First-principles data

## InScAlN3 (Cm)
PBE results
volume per atom: 13.6 A^3/atom

## MgGeN2 (R-3m)
PET-OMat-S+D3(BJ) (machine-learned potential) results
bulk modulus B0: 179 GPa

## MnAu2 (I4/mmm), +2.4% (001) biaxial strain, out-of-plane dimension fixed
rSCAN results
density of states N(E) averaged over approximately EF ± 0.2 eV: 0.356 states/eV per atom
⟨vF⟩: 8.225 10⁵ m/s
spin polarization near EF: -22.35 %
maximum atom-resolved spin moment: 4.171 Bohr magnetons
elastic strain energy: 13.54 meV/atom
avg. in-plane stress (+ = tension): 5.406 GPa
experiment: unstrained MnAu2 (CaC2 type, I4/mmm): ordered moment 3 μB (for Mn)

## sodium indate (R-3m)
HSE06@PBE results
computed direct band gap: 2.271 eV
experiment: NaInO2 (rhombohedral delafossite, R-3m): band gap 3.9 eV (powder, diffuse reflectance spectroscopy)

## Ag6CuCrF12 (R-3)
r2SCAN results
maximum atom-resolved spin moment: 2.870 Bohr magnetons

## CoBi2Te4, sheet
PBE results
workfunction: 4.11 eV

## ordered GaSe0.875S0.125 (P3m1)
HSE06@PBE results
computed direct band gap: 1.534 eV

## La2Ir2Ga3Sb3 (Cm), (001) in-plane biaxial strain of -1%
PET-MAD-S 1.6 (machine-learned potential) results
volume per atom: 22.6 A^3/atom

## SnTiMoS6 (Cm)
rev-vdW-DF2 results
a: 12.96 Å
length of lattice vector b: 3.412 Å
c: 8.304 Å
mass density: 4.249 g/cm^3
mean nearest-neighbour distance: 2.443 Å
β angle of the conventional unit cell: 104.4 degrees

## Sr2Bi2Se5 (P-3m1)
rev-vdW-DF2 results
computed electronic band gap: 0.60 eV

## Cs2AgYBr6 (P4/mmm), ordering with P4/mmm symmetry, 67% of pairs unlike
PBEsol+SOC results
remark: doubtful: it includes the strain energy of another functional's geometry
ΔE vs. Fm-3m order: 24.64 meV/atom

## InGa2Al3P6 (Pm), +0.5% biaxial strain in the (010) plane
PBE results
remark: doubtful
electron band mass: 0.40 m₀